Calculated properties

Al3Ge [Fm-3m] by DFT-LDA (remark: doubtful: the k-mesh, or the interpolation on it, may be too coarse) → DOS within ~0.2 eV of E_F 0.377 states/eV per atom, average electron speed at the Fermi level 12.53 10⁵ m/s
PtSiS [Pca21], at 15 GPa by DFT (r2SCAN) → unit-cell edge length a 5.651 Å, b-axis lattice constant 5.727 Å, lattice parameter c 5.601 Å, mass per unit volume 9.352 g/cm³, avg. NN distance r_NN 2.228 Å, shortest center-to-vertex distance in the S coordination polyhedron 2.177 Å
YRb2SbTe4 [P2/m] by DFT (PBEsol) (remark: without LO-TO splitting) → highest phonon wavenumber at q = 0 (without LO–TO splitting) 170 1/cm
Ga4SrBa3Si4 [P-6m2], -2.25% strain along [0001], no Poisson relaxation by DFT (PBEsol) → lowest Γ-point phonon frequency excluding acoustic modes (imaginary reported as negative) 35.63 1/cm
Ru3CuNi2Pt2 [Fmmm], biaxially strained by -1% in the (001) plane by DFT (r2SCAN) → V/N 13.0 Å^3/atom
LaCr2Si2C [P4/mmm], +0.5% uniaxial strain along [001] by DFT-LDA → V/N 13.9 Å^3/atom
Fr2WOCl5 [I4mm], +2% biaxial strain in the (001) plane by DFT (r2SCAN) → unit-cell edge length a 7.393 Å, lattice parameter c 10.58 Å, mass per unit volume 4.726 g/cm³, avg. NN distance r_NN 2.553 Å, (001) out-of-plane strain -1.811 %
carborundum [P42/mnm] by DFT (PBEsol) (remark: without LO-TO splitting) → highest phonon wavenumber at q = 0 (without LO–TO splitting) 901 1/cm; vs lab value: SiC (3-layer polytype, F-43m): highest zone-centre phonon 795 cm⁻¹ (Raman)